Simulation summary

Compound, Space group, Functional, Volume per atom [A^3/atom], measured
TiNBr, "R-3m, No. 166", DFT-LDA, 15.4, TiNBr (Pmmn): volume 18.26 Å³/atom (diffraction)
FeNi3, "I4/mmm, No. 139", r²SCAN, 10.8, FeNi3 (Pm-3m): volume 11.14 Å³/atom (diffraction)